LAK run on L12 Mn3Ge (space group Pm-3m) finished: density of states within about 0.2 eV of the Fermi energy = 0.783 states/eV per atom, average Fermi velocity = 3.168 10⁵ m/s, spin polarization P close to the Fermi level = -23.21 %, largest atomic spin magnetic moment = 3.326 μB [experimental value: ordered moment = 0.87 μB (powder, for Mn, saturation magnetisation per Mn)]
HSE06+D3(BJ) run on NiNb2S4Se2 (space group C2/m) (remark: doubtful: it includes the strain energy of another functional's geometry) finished: formation energy per atom = -0.97 eV per atom
HSE06 hybrid DFT run on tetragonal zircon BVO finished: computed energy band gap = 3.86 eV
DFT (PBEsol) run on Mn8Sn (space group I4/mmm), -1% axial strain in the [001] direction finished: density of states within about 0.2 eV of the Fermi energy = 1.137 states/eV per atom, energy relative to the unstrained structure = 0.726 meV/atom, uniaxial stress (tension positive) = -2.035 GPa
HSE06+D3 run on Ga8TeSe4S3 (space group P3m1), P = 4 GPa finished: computed min. direct gap = 1.215 eV
DFT-LDA run on ZrTaMo4 (space group Cmmm) finished: density of states within about 0.2 eV of the Fermi energy = 0.541 states/eV per atom
DFT (PBEsol) run on Ru2CuAl (space group P2/m) finished: density of states within about 0.2 eV of the Fermi energy = 0.941 states/eV per atom
r²SCAN+D3(BJ) run on C6H2Cl2O4 (space group P21/c) finished: effective mass of electrons = 3.20 m0
r2SCAN meta-GGA run on Hf3ZrO8 (space group Amm2), (001) plane strained biaxially by +3% finished: energy relative to the unstrained structure = 35.79 meV/atom, average of the two in-plane principal stresses (tension taken as positive) = 16.40 GPa
r2SCAN meta-GGA run on Ni2AgS4 (space group P2/m), on the lattice of Pt2AgS4 finished: computed energy band gap = 0.00 eV
r2SCAN meta-GGA run on CoNi5 (space group P4/mmm), under biaxial strain of +1.5% in the (001) plane, other dimensions fixed finished: computed energy band gap = 0.00 eV
r2SCAN meta-GGA run on Hg6S2SeTe3 (space group P3m1) finished: ρ = 7.617 g/cc, average nearest-neighbour interatomic distance = 2.670 Å, cell parameter a = 4.454 Å, average nearest-neighbor distance at the 4-coordinate Hg site = 2.737 Å
optB88-vdW run on Zr2N (space group I41/amd) finished: density of states within about 0.2 eV of the Fermi energy = 0.429 states/eV per atom
mBEEF run on CrPt (space group P4/mmm), -3% axial strain in the [001] direction finished: net spin moment = 0.00 μ_B/atom
PET-OMAD-S (machine-learned potential) run on La2Li3AlSn4 (space group P-4m2) finished: formation energy per atom = -0.59 eV per atom
DFT (PBEsol) run on ZnLuAlSeTe3 (space group P1) finished: computed min. direct gap = 1.305 eV